Simulation summary

formula & space group & case & functional & result & experiment \\
\hline
Y2Mn2O7 & Fd-3m & - & r2SCAN+U+rVV10 & volume 11.0 Å³/atom & volume = 11.03 Å³/atom (diffraction) \\
Hf2CuSi2 & C2/m, monoclinic & (31-1) surface & r2SCAN & work function 4.29 eV & - \\